Computed values

r2SCAN-L predicts that CaNi2Si (space group P63/mmc) has a volume of 16.8 A^3/atom. Experimentally, CaNi2Si (P63/mmc) has a volume of 17.16 Å³/atom (diffraction).
DFT-r2SCAN predicts that monoclinic LuInTa<sub>2</sub>O<sub>8</sub> (space group Cm, no. 8) has a volume of 14.5 A^3/atom.